{"formula": "RbMgF3", "sg": "R-3, #148", "xc": "r²SCANh", "volume [Å³ per atom]": 15.8}
{"formula": "LaLuO3", "sg": "P21/m", "xc": "HSE06 hybrid DFT", "volume [Å³ per atom]": 14.5}
{"formula": "AgCrSe2", "sg": "Fd-3m", "xc": "r2SCAN meta-GGA", "net spin moment [Bohr magnetons per atom]": 0.75, "lab value": "AgCrSe2 (hexagonal delafossite-type, polar R3m): saturation moment per atom = 0.7 μB (single crystal, in a saturating field, pulsed-field magnetization)"}
{"formula": "CsNiO2", "sg": "Cmce, #64", "xc": "r²SCAN+U", "calculated min. direct gap [eV]": 1.66}
{"formula": "ScOs2Si2", "sg": "Pbcm, #57", "xc": "r2SCAN meta-GGA", "maximum atomic magnetic moment μ_max [μ_B]": 0.32, "Js [T]": 0.00, "magnitude of the spin polarisation of the Fermi-level density of states [%]": 0.0, "energy change from FM to the most stable non-FM ordering [meV per magnetic atom]": -2}
{"formula": "AgP3Se6", "sg": "R3, #146", "xc": "r²SCAN+rVV10", "theoretical density [g/cm³]": 4.73, "energy above the convex hull of competing phases [meV per atom]": 19, "E_coh per atom [eV per atom]": 3.07}
{"formula": "Lu4MnNi3Si4", "sg": "P21/m", "xc": "DFT-LDA", "theoretical density [g/cm³]": 9.54, "DOS(EF) [per eV per atom]": 0.61}
{"formula": "GeSi2H", "sg": "P-3m1", "xc": "r²SCAN+rVV10", "net spin moment [Bohr magnetons per atom]": 0.00}
{"formula": "NbXeBr5", "sg": "P-1", "xc": "r²SCAN+rVV10", "G [GPa]": 3, "E-modulus [GPa]": 9}
{"formula": "CsCuCdSe2", "sg": "I-4m2, #119", "xc": "r²SCAN+rVV10", "volume [Å³ per atom]": 26.5}
{"formula": "RbWF7", "sg": "R3, #146", "xc": "DFT (PBE)", "theoretical density [g/cm³]": 4.28, "energy above the convex hull of competing phases [meV per atom]": -84, "E_coh per atom [eV per atom]": 4.71}
{"formula": "MnV5O6", "sg": "P-3m1", "xc": "r²SCAN+U", "theoretical density [g/cm³]": 5.51, "energy above the convex hull of competing phases [meV per atom]": 28}